First-principles data

crystal, space group, system, theory, calculated band gap E_g [eV], measured
Al4GaN5, Immm, -2.4% biaxial strain in the (001) plane, revPBE0+SOC, 5.5, -
Nb2Ge3, "I4/mmm, tetragonal", -, DFT-HSE06, 0.0, -
Hg2Zn3S5, R3m, -, evGW0@r²SCAN, 1.6, -
La2SnSe4, "C2/m, monoclinic", -, optB88-vdW, 1.1, -
Ca3La4O9, "R32, rhombohedral", -, r²SCAN0, 5.8, -
Li2MgHgN2, R3m, -, DFT-HSE06, 0.3, -
Ba2Cu2Cd2S5, "C2/m, monoclinic", -1% uniaxial strain along [001], DFT-r2SCAN, 1.5, unstrained Ba2Cu2Cd2S5 (C2/m): band gap = 2.21 eV (UV-vis diffuse reflectance)
CdLa3O, "Pm-3m, cubic", -, SCAN, 0.0, -
Pb5Si2C, Cmm2, -, DFT-PBEsol, 0.0, -
Pb3ZnSSe3, "Amm2, orthorhombic", -, DFT-PBEsol, 0.2, -
ScAs3Se6, R3m, on the lattice of ScSb3Se6, evGW0@r²SCAN, 0.8, -
LaLuNi6Cu4, P6/mmm, -, DFT-PBEsol, 0.0, -
ReGe, "P213, cubic", -, r²SCAN+SOC, 0.0, -
Ag2PdF3Br, "Amm2, orthorhombic", -, DD-RSH-CAM, 3.5, -
MgZn2O3, "Immm, orthorhombic", -, vdW-DF-cx, 1.8, "MgZn2O3 (alloy, P63mc): band gap = 3.99 eV (film, optical transmission)"
K2ThBr6, P-31m, -2% uniaxial strain along [11-20], HSEsol, 5.5, -
Mg2PbSiBi4, "I-4, tetragonal", -, DFT-HSE06, 0.0, -
La2Pt2SbAs, C2/m, -, DFT-r2SCAN, 0.0, -
Ga5P4Sb, "R3m, rhombohedral", at 3 GPa, SG4, 0.0, -
YCuZn, "Cmcm, orthorhombic", -, r²SCAN+SOC, 0.0, -
MgCd3ZnTe5, R3m, -, SOGGA, 0.9, -
LaAl4AgS8, R3m, -, LAK, 2.3, -
La2ZnHgHf2As6, "Pm, monoclinic", -, HSE03, 0.0, -
La4Te3SeCl4, "Fmm2, orthorhombic", -, HSE06+D3(BJ), 2.7, -
Y2Au2S3O, Pm, -, HISS+SOC, 2.9, -
PbNb2GaSb2, "P-4m2, tetragonal", on the lattice of GeNb2GaSb2, DFT-r2SCAN, 0.0, -
Cs2Sb2STe2Se, "P1, triclinic", on the lattice of Rb2Sb2STe2Se, AM05, 1.2, -
OsGa, "Pm-3m, cubic", on the lattice of FeGa, HISS, 0.0, -
Zr2As, "P4/nmm, tetragonal", -, DFT-PBEsol, 0.0, -
tetragonal CHN, -, at 4.5 GPa, HSE06+D3, 7.6, -
Zn2PN3, Cmc21, +2% uniaxial strain along [100], DD-RSH-CAM, 4.9, "unstrained Zn2PN3 (Cmc21): band gap = 3.7 eV (powder, diffuse reflectance)"
anti-ReO3 Cu3N, -, +0.75% biaxial strain in the (001) plane, HISS, 1.3, "unstrained Cu3N (anti-ReO3, Pm-3m): optical gap = 1.92 eV (UV-vis absorption)"